r²SCAN run on B2 TiRu in Pm-3m finished: average C_abs/V of a small sphere in water (λ = 700–1350 nm) = 2.7 μm² per μm³, average C_abs/V of a small sphere in water (λ = 400–700 nm) = 6.3 μm² per μm³
r²SCAN run on PdPb2 in Fm-3m finished: V/N = 25.6 A^3/atom [experiment: PdPb2 (I4/mcm): volume = 22.95 Å³/atom (diffraction)]
r²SCAN run on Mg5Hg3Ga2 in P4/mmm finished: lowest plasma energy ħω_p over all polarisations = 8.82 eV
anisotropic Eliashberg theory in PBEsol run on La2AcIn in P4/mmm finished: superconducting critical temperature T_c (anisotropic Migdal–Eliashberg) = 8.6 K
r²SCAN+rVV10 run on BaTeI in P2_1/c finished: calculated band-gap energy = 0.92 eV
r²SCAN+rVV10 run on CsLa2GeCl2 in P-3m1 finished: degree of current spin polarization (negative when minority-spin dominated) = 0.0 %, rms electron velocity at the Fermi level = 5.75 10⁵ m/s, lowest Drude plasma frequency in any crystal direction = 0.91 eV, ρ × λ = 38.3 10⁻¹⁶ Ω m², ρ × λ (best axis) = 26.5 10⁻¹⁶ Ω m², product of bulk resistivity and mean free path along the least favourable axis = 330.4 10⁻¹⁶ Ω m²
Boltzmann equation in PET-MAD, on a structure that the potential relaxed and DFT didn't run on Li8SnO6 in R-3, temperature: 300 finished: average lattice thermal conductivity at room temperature from the Boltzmann transport equation with a machine-learned potential = 4.69 W m-1 K-1, phonon thermal conductivity in the direction of highest conductivity at room temperature from Boltzmann transport calculations with an ML potential = 5.43 W m-1 K-1, LTC in the most thermally resistive direction at room temperature from the phonon Boltzmann equation with MLIP force constants = 4.32 W m-1 K-1, max-to-min anisotropy ratio of the phonon thermal conductivity at room temperature from BTE calculations with a machine-learned force field = 1.26, orientation-averaged phonon thermal conductivity at room temperature excluding phonon-isotope scattering (BTE with MLIP force constants) = 4.73 W m-1 K-1, average phonon linewidth as a percentage of frequency at room temperature from a BTE calculation with a machine learning potential (MLP) = 5.5 %
the Wannier-Mott model (on r²SCAN's masses and permittivity) run on Cu2BeSnS4 in I-42m finished: Wannier-Mott exciton radius = 45.6 angstrom, exciton binding energy E_b (Wannier–Mott model) = 0.018 eV
r²SCAN run on TlLaSe4 in P4/n, temperature: 300 finished: phonon thermal conductivity κ_ph in the direction where it is highest, from the Boltzmann equation with r2SCAN at room temperature = 0.95 W m-1 K-1, smallest eigenvalue of the κ_L tensor at room temperature (r2SCAN-BTE) = 0.34 W m-1 K-1, anisotropy factor κ_lat(max)/κ_lat(min) at room temperature from the BTE with the r2SCAN meta-GGA = 2.76, isotopically pure average lattice thermal conductivity at room temperature (r2SCAN, BTE) = 0.75 W m-1 K-1, mean relative phonon linewidth at room temperature (r2SCAN) = 3.7 %, wave-like tunneling fraction of the lattice thermal conductivity at room temperature calculated with r2SCAN = 15 %
r²SCAN+rVV10 run on Tl2I4O3 in Cm finished: formation energy per atom = -0.46 eV atom⁻¹
GGA-PBEsol run on Li5Sc6Mg2Al5 in P4/mmm finished: V/N = 19.6 A^3/atom
r²SCAN+D4 with independent particles and HSE06's gap run on Si4OCl4 in P2/m finished: polarization-dependent absorption edge shift = 2.52 eV
r²SCAN run on Na2MgSi in P6_3/mmc finished: formation energy per atom = -0.09 eV atom⁻¹
r²SCAN run on HfCu2Zn in Fm-3m finished: mass density = 10.76 g/cm^3, formation energy with respect to competing phases = -2 meV atom⁻¹, cohesive energy per atom = 4.12 eV atom⁻¹, electronic density of states at the Fermi level N(E_F) = 0.31 per eV per atom
r²SCAN+rVV10 run on PdHfTe2 in P3m1 finished: magnetization M = 0.00 μ_B/atom
r²SCAN, of the electrons alone, at long wavelengths run on Li2BeH4 in Pmn2_1 finished: refractive index = 1.673, birefringence magnitude = 0.036
r²SCAN run on TlVO2F2 in P2_1 finished: formation energy per atom = -2.46 eV atom⁻¹
r²SCAN run on Li5TlB4 in Pmm2 finished: mass density = 3.57 g/cm^3, formation energy with respect to competing phases = 45 meV atom⁻¹, cohesive energy per atom = 3.69 eV atom⁻¹, electronic density of states at the Fermi level N(E_F) = 0.20 per eV per atom
HSE run on CuAlP4 in P41 finished: calculated band-gap energy = 1.60 eV
r²SCAN+rVV10 run on YAgTe2 in P3m1 finished: formation energy per atom = -1.05 eV atom⁻¹
r²SCAN run on LiInAlP2 in R-3m finished: formation energy per atom = -0.57 eV atom⁻¹
r²SCAN run on Rb2LiNbO4 in P2_1 finished: calculated band-gap energy = 4.98 eV
r²SCAN+rVV10 run on LiCrS2 in P-3m1 finished: m_h* along the heaviest direction = 7.71 m0, VB1–VB2 splitting at the VBM = 0.05 eV, minimum energy separation to the next conduction band for states near the CBM = 0.06 eV, minimum VB1–VB2 splitting over states near the VBM = 0.01 eV
r²SCAN run on Hf3Zr3RuIn2 in P-62m finished: calculated band-gap energy = 0.00 eV
r²SCAN+rVV10 run on CsCuBr2 in I-4m2 finished: magnetization M = 0.00 μ_B/atom
r²SCAN+rVV10, from the Fermi surface run on Pt3HgIn2 in P6/mmm finished: average Drude plasma frequency = 5.60 eV
rev-vdW-DF2 run on Ca3AsCl3 in Pm-3m finished: formation energy per atom = -2.18 eV atom⁻¹
r²SCAN run on L10 NiPd finished: formation energy per atom = 0.04 eV atom⁻¹
r²SCAN run on Ba2La3P3H4 in I4/mmm finished: calculated band-gap energy = 0.26 eV
vdW-DF3-opt2 run on Cl2O in I41/amd finished: mass density = 2.37 g/cm^3
HSE run on BeCN2 in I-4m2 finished: calculated band-gap energy = 5.01 eV
GGA-PBE run on Th2Pt2Te in I4/mmm finished: mass density = 12.41 g/cm^3, formation energy with respect to competing phases = 184 meV atom⁻¹, cohesive energy per atom = 6.25 eV atom⁻¹, electronic density of states at the Fermi level N(E_F) = 0.75 per eV per atom